Formula & Space group & System & lab value & Method & Remark & Result \\
\hline
TiMoN₂ & R-3m & - & - & PET-OMAD-S (machine-learned potential) & - & formation enthalpy -1.13 eV atom⁻¹ \\
Hg6SSe5 & P3m1 & - & - & DFT (PBE) & doubtful & formation enthalpy -0.23 eV atom⁻¹ \\
PbZnSe₂ & R-3m & (0001) in-plane biaxial strain of -3.6% & - & SevenNet-l3i5 (machine-learned potential) & without LO-TO splitting & highest Γ-point phonon frequency 151 cm-1 \\
PtS & P4₂/mmc & - & volume = 18.36 Å³/atom (diffraction) & DFT (PBEsol) & - & volume 18.3 Å³/atom \\
CoNiAl₂ & P2₁ & under 6 GPa & - & optB88-vdW & - & density of states within about 0.2 eV of the Fermi energy 0.725 states/eV per atom \\
L12 NbRh₃ & - & - & - & MACE-MPA-0 (machine-learned potential) & - & polycrystalline longitudinal elastic wave velocity vl 6.334 km/s; aggregate shear-wave velocity VS 3.503 km/s; ΘD (elastic) 471.6 K \\
CdHg₂Zn₂Te₅ & Imm2 & +0.75% [100] uniaxial strain & - & r2SCAN meta-GGA & - & strain-induced change in total energy 0.273 meV/atom; tension-positive uniaxial stress 0.359 GPa \\
YbTiWO₆ & P4mm & - & - & LDA+U & - & volume 12.3 Å³/atom \\
CsGeClI₂ & Pmm2 & - & - & PET-MAD-S 1.6 (machine-learned potential) & without LO-TO splitting & highest Γ-point phonon frequency 276 cm-1 \\
Y2NP & R-3m & +1.6% uniaxial strain along [1-100], other dimensions held & - & DFT (PBEsol) & - & density of states within about 0.2 eV of the Fermi energy 0.130 states/eV per atom; strain-induced change in total energy 2.610 meV/atom; tension-positive uniaxial stress 2.964 GPa \\
ScGaAl₂N₄ & Pm & - & - & PET-MAD-S 1.6 (machine-learned potential) & - & volume 11.6 Å³/atom \\
Co9S8 & Fm-3m & - & - & WC & - & density of states within about 0.4 eV of the Fermi energy 0.414 states/eV per atom \\